Simulation summary

orthorhombic RhCeAs (space group Pnma, no. 62) | r2SCANh | spin moment of Ce: 0.95 μB
hexagonal AlCe3 (space group P63/mmc, no. 194) | r2SCAN0 | spin moment of Ce: 1.24 μB
skutterudite Fe4CeP12 | revTPSS | spin moment of Ce: 0.00 μB
skutterudite Ru4CeP12, at the r²SCAN equilibrium geometry | PBEsol with its own U and V | spin moment of Ce: 0.00 μB
monoclinic MoCeO4Cl (space group Pc, no. 7) | DFT (LDA) | spin moment of Ce: 0.43 μB | spin moment of Mo: 0.03 μB
hexagonal Ce2O3 | DFT-HSE06 | spin moment of Ce: 0.92 μB
orthorhombic CeTe3 (space group Cmcm, no. 63) | LAK | spin moment of Ce: 1.02 μB
CeRu4Sb12 (space group Im-3) | revPBE+D3 | spin moment of Ce: 0.60 μB
CeVO4 (space group I41/amd) | vdW-DF3-opt2 | spin moment of Ce: 0.72 μB
monoclinic CeNaP2Se6 (space group P21/c, no. 14) | optB88-vdW | spin moment of Ce: 1.00 μB
cubic Bi4Pd3Ce3 (space group I-43d, no. 220) | DFT-PBE | spin moment of Ce: 0.39 μB
tetragonal CeC2 (space group I4/mmm) | DFT-HSE06 | spin moment of Ce: 0.94 μB; vs measured: ordered moment 1.74 μB (for Ce, 5 K, neutron powder diffraction)
NaCl-type CeS | optB88-vdW | spin moment of Ce: 0.69 μB; vs measured: ordered moment 0.57 μB (for Ce)